Calculated properties

LDA run on Ta₂ZrC₃ in Immm, on the lattice of Ta2TiC3 finished: calculated band gap Eg = 0.00 eV
PBE run on LiAg3O2 in Ibam, -1% biaxial strain in the (001) plane finished: mh* (harmonic average over directions) = 0.558 m₀, energy difference ΔE with respect to the unstrained lattice = 1.256 meV per atom, mean in-plane stress (negative in compression) = -1.216 GPa
PET-OMat-S+D3(BJ) (machine-learned potential) run on Mo₄SSe₃Te₄ in P3m1 finished: G_VRH = 32.66 GPa, VRH-averaged elastic modulus E = 81.39 GPa, single-crystal elastic constant C11 = 151.1 GPa, single-crystal elastic constant C12 = 48.21 GPa, single-crystal elastic constant C13 = 16.48 GPa, single-crystal elastic constant C33 = 66.61 GPa
PET-OMat-S (machine-learned potential) run on rock-salt ZrN in Fm-3m finished: K0 = 238 GPa; vs experiment: bulk modulus = 248 GPa
rSCAN run on MoAg in Cmmm, +2% uniaxial strain along [001] finished: density of states within about 0.2 eV of the Fermi energy = 0.678 states/eV per atom, ⟨vF⟩ = 5.695 10⁵ m/s
PET-MAD-S 1.6 (machine-learned potential) run on SnGeO4 in Cmmm, -0.75% uniaxial strain along [010] finished: energy difference ΔE with respect to the unstrained lattice = 0.847 meV per atom, σ (uniaxial, tension positive) = -3.389 GPa
PBE+U run on KMnW₂O₈ in P-1 finished: lattice parameter a = 5.427 Å, b lattice parameter = 5.531 Å, c lattice constant = 7.890 Å
PBEsol run on Y₂O₂Te in I4/mmm, -1% biaxial strain in the (001) plane (remark: without LO-TO splitting) finished: highest phonon wavenumber at q = 0 (without LO–TO splitting) = 531 cm^-1
PBE run on CoAg₃Cu₂Sn₆ in P-3m1 finished: enthalpy of formation = 0.08 eV per atom
PET-MAD-S 1.6 (machine-learned potential) run on ZrWS2 in Pmm2 finished: K0 = 166 GPa
PET-OMat-S (machine-learned potential) run on VCo₆Ge₃Si₃ in P6mm (remark: without LO-TO splitting) finished: highest phonon wavenumber at q = 0 (without LO–TO splitting) = 452 cm^-1
GFN1-xTB (tight binding) run on WMoSSe₃, sheet finished: calculated smallest direct gap = 1.668 eV
HSEsol run on ScPO4 in I-4 finished: calculated smallest direct gap = 6.808 eV
r2SCAN run on Ti₃Ag in Pm-3m, +1% biaxial strain in the (001) plane finished: density of states within about 0.2 eV of the Fermi energy = 1.669 states/eV per atom, ⟨vF⟩ = 1.564 10⁵ m/s, maximum atom-resolved spin moment = 0.006 Bohr magnetons
optB88-vdW run on Ge₃Si₃N₈ in P-6, +1.5% biaxial strain in the (0001) plane finished: electron effective mass m* = 0.35 m₀
PBE run on VN in Fm-3m, on the lattice of NbN finished: mean nearest-neighbour distance = 2.209 Å, ⟨dNN⟩ (V site, 6-fold coordination) = 2.209 Å
GW (G₀W₀@PBE) run on GeSi₃ in C2/m finished: calculated band gap Eg = 1.00 eV
PBE run on YAlO₃ in R32, -2% uniaxial strain along [0001] (remark: doubtful) finished: mh* (harmonic average over directions) = 1.732 m₀
PET-OMat-S (machine-learned potential) run on CoAl₃ in P4/mmm, -1.2% uniaxial strain along [100] finished: mean atomic volume = 14.1 Å3/atom
r2SCAN run on CoNi₃Si₄ in Pmc2₁, +2.4% biaxial strain in the (001) plane, other dimensions held finished: density of states within about 0.4 eV of the Fermi energy = 0.300 states/eV per atom
PBE run on SnGe₂SeTe₂ in P3m1 finished: mean atomic volume = 28.8 Å3/atom
r2SCAN run on rock-salt NaF in Fm-3m, at 2 GPa finished: lattice parameter a = 4.529 Å, volumetric mass density = 3.003 g/cc, mean nearest-neighbour distance = 2.264 Å, smallest first-neighbour distance of sodium = 2.264 Å, longest Na bond length in the first coordination shell = 2.264 Å, relative volume change = -3.463 %; vs experiment: NaF (Fm-3m) at ambient pressure: a = 4.62 Å (298 K), density = 2.805 g/cm³ (single crystal, 298 K)
PBEsol run on CoGaAl in F-43m finished: enthalpy of formation = -0.23 eV per atom
PBE run on PdAu in R-3m, +2.4% biaxial strain in the (10-10) plane finished: density of states within about 0.2 eV of the Fermi energy = 0.679 states/eV per atom, ⟨vF⟩ = 4.957 10⁵ m/s, energy difference ΔE with respect to the unstrained lattice = 10.14 meV per atom, mean in-plane stress (negative in compression) = 4.189 GPa